{"formula": "SnS2", "sg": "R-3m", "case": "(0001) in-plane biaxial strain of +1.6%", "xc": "HSE06+D3(BJ)", "cell volume per atom [Å3/atom]": 22.2}
{"formula": "HfLuB4", "sg": "Pmmm", "xc": "PET-OMAD-S (machine-learned potential)", "cell volume per atom [Å3/atom]": 10.2}
{"formula": "Cd3Te2Cl2", "sg": "I2_13", "xc": "r²SCAN", "remark": "doubtful: two programs disagree under PBEsol", "cell volume per atom [Å3/atom]": 29.9}
{"formula": "TiGeN2O", "sg": "Cc", "xc": "WC", "cell volume per atom [Å3/atom]": 15.5}
{"formula": "Y2CuAl", "sg": "Fm-3m", "xc": "r²SCAN", "cell volume per atom [Å3/atom]": 22.6}
{"formula": "hexagonal Pd2Ge", "xc": "PET-OMat-S (machine-learned potential)", "cell volume per atom [Å3/atom]": 15.4}
{"formula": "WZr2TiN2", "sg": "Amm2", "xc": "SevenNet-0 (machine-learned potential)", "cell volume per atom [Å3/atom]": 14.5}
{"formula": "K4SnPbSe2Te2", "sg": "Pm", "xc": "r²SCAN", "cell volume per atom [Å3/atom]": 40.5}
{"formula": "PtS2", "sg": "P6_3mc", "case": "(0001) in-plane biaxial strain of +1.6%", "xc": "LDA", "cell volume per atom [Å3/atom]": 18.4, "lab value": "unstrained PtS2 (P-3m1): volume = 18.26 Å³/atom (diffraction)"}
{"formula": "MgBiO3", "sg": "R-3", "case": "(10-10) in-plane biaxial strain of +2%", "xc": "HISS", "cell volume per atom [Å3/atom]": 13.4}
{"formula": "3R-MoSe2", "case": "uniaxial strain ε = +0.5% along [1-100]", "xc": "HSE06+D3", "cell volume per atom [Å3/atom]": 20.2}
{"formula": "Zr2Zn3In", "sg": "Pmm2", "xc": "HSE12s", "cell volume per atom [Å3/atom]": 18.6}